r²SCAN predicts that IrB (space group Immm) has a V/N of 11.1 Å3/atom.
PBEsol predicts that LaAgOS (space group Cmme) (remark: without LO-TO splitting) has an ω_max(Γ) of 460 cm^-1.
r²SCAN predicts that SrC₂N₂Se₂ (space group C2/c) (remark: without LO-TO splitting) has an ω_max(Γ) of 2086 cm^-1.
r²SCAN gives wurtzite CdSe (-1% [11̄00] uniaxial strain) a total energy per atom referenced to zero strain of 0.429 meV atom⁻¹ and a σ (uniaxial, tension positive) of -0.412 GPa.
r²SCAN predicts that Cu₂ZnSnS₂Se₂ (space group C2) (remark: without LO-TO splitting) has an ω_max(Γ) of 325 cm^-1.
HISS gives Ba₂ScO₃ (space group Immm) (+1.5% [001] uniaxial strain) a frequency of the lowest Γ-point optical mode (negative values denote imaginary frequencies) of 84.34 cm^-1.
PBEsol gives Sc₂SbSe (space group P4/mmm) a V/N of 22.2 Å3/atom.
revTPSS gives HgIn₂Se₄ (space group P4̄2m) a ΔEf of -0.43 eV per atom.
r²SCAN predicts that Sc7InN8 (space group P4/mmm) has a direction-averaged hole mass mh (harmonic mean) of 0.386 m₀.
PET-OMat-S (machine-learned potential) gives Ti₂Ni₅Pd (space group C222) a VRH shear modulus G of 76.53 GPa, a VRH Young's modulus of 202.4 GPa, a Γ-point frequency of the computational cell's topmost phonon branch of 268.4 cm^-1, a ΔE_mix vs. I4/mmm TiPd₃ and I4/mmm TiNi₃ of 22.07 meV atom⁻¹, a Poisson's ratio (Voigt–Reuss–Hill average) of 0.323 and a polycrystalline longitudinal sound velocity of 5.925 km/s.
PBEsol gives BaSrZnAs₂ (space group Cmc2₁) a frequency of the lowest Γ-point optical mode (negative values denote imaginary frequencies) of 59.45 cm^-1.
r²SCAN gives Ge3SnTe4 (space group I-42m) (remark: doubtful: it relaxed to a cell whose proportions differ from the given one's by over 8%) a ΔEf of 0.17 eV per atom.
HSE06 gives Nb₆IrNi (space group Pm3̄) a Poisson's ratio (Voigt–Reuss–Hill average) of 0.306, a polycrystalline longitudinal sound velocity of 5.914 km/s, a polycrystalline transverse sound velocity of 3.126 km/s and a θD^el of 408.9 K.
optB86b-vdW predicts that Hf₂ZnN (space group R3̄m) (+1.2% equibiaxial strain in (0001)) (remark: doubtful) has a ⟨vF⟩ of 4.400 10⁵ m/s.
r²SCAN predicts that Ba₂CoAgC (space group P4/mmm) has a frequency of the lowest Γ-point optical mode (negative values denote imaginary frequencies) of 34.20 cm^-1.
WC predicts that Zn₂SiO₄ (space group Cmmm) (remark: doubtful) has a direction-averaged hole mass mh (harmonic mean) of 1.788 m₀.
PBEsol gives CaCu₂Te₂ (space group P3̄m1) an electron band mass of 0.42 m₀.
r²SCAN predicts that BaCuSbSe3 (space group P21/m) (remark: doubtful) has a direction-averaged hole mass mh (harmonic mean) of 1.406 m₀.
LDA gives Y₂Ga₂AlN₅ (space group R3̄m) a direction-averaged hole mass mh (harmonic mean) of 0.466 m₀.
Stillinger-Weber (force field) predicts that CdZn₃S₃Te (space group P3m1) has a C44 of 29.28 GPa, a Poisson's ratio (Voigt–Reuss–Hill average) of 0.320, a polycrystalline longitudinal sound velocity of 5.483 km/s, a polycrystalline transverse sound velocity of 2.820 km/s and a θD^el of 329.3 K.
HSE06 predicts that Y₂Ru₂Ga (space group Immm) (remark: without LO-TO splitting) has an ω_max(Γ) of 212 cm^-1.
r²SCAN gives Zr₃TiPb₂O₄ (space group Amm2) a mean separation ⟨d⟩ between titanium and its 4 closest neighbors of 2.145 Å.
r2SCAN+D3(BJ)-ATM gives Sr₂OsH₆ (space group Fm3̄m) a Γ-point frequency of the computational cell's topmost phonon branch of 1915 cm^-1.
TASK predicts that tetragonal YNbO4 (space group I41/a) has a calculated electronic band gap of 4.97 eV. In the lab, YNbO4 (C2/c) shows an optical gap of 4.4 eV (at an unstated temperature, from Tauc plots of transmittance, on a single crystal).
PBEsol predicts that LaInSi (space group Pmmm) has a calculated electronic band gap of 0.00 eV.
WC predicts that HfAuGa (space group F-43m) (+3% biaxial strain in the (001) plane) has a calculated direct gap Eg,dir of 0.623 eV.
LDA predicts that ZrTiSnSe6 (space group P3m1) (+0.5% uniaxial strain along [0001]) has a density of electronic states g(E) within roughly 0.2 eV on either side of the Fermi level of 0.128 states/eV per atom.
rev-vdW-DF2 gives Ti₄Ta₄SiGe₃ (space group Amm2) (+2.4% equibiaxial strain in (100)) a V/N of 17.7 Å3/atom.
vdW-DF-cx predicts that HfTi₂FeOs₂Al₆ (space group Imm2) (remark: doubtful) has an electron band mass of 0.36 m₀.
HSE06+D3 predicts that O1-NiO2 (space group P-3m1) (+3.6% shear strain between [1-100] and [0001]) has a calculated direct gap Eg,dir of 2.832 eV, a total energy per atom referenced to zero strain of 0.205 meV atom⁻¹ and a τ of 0.170 GPa.
PBEsol predicts that In₂Al₃N₅ (space group R3m) (at a pressure of 20 GPa) has a frequency of the lowest Γ-point optical mode (negative values denote imaginary frequencies) of 50.00 cm^-1.
PBEsol+DMFT gives SrTiO₃ (space group P2₁/m) a largest paramagnetic-state d-shell local moment at long times of 0.027 μB and a maximum short-time (τ = 0) d-shell moment of 1.198 μB.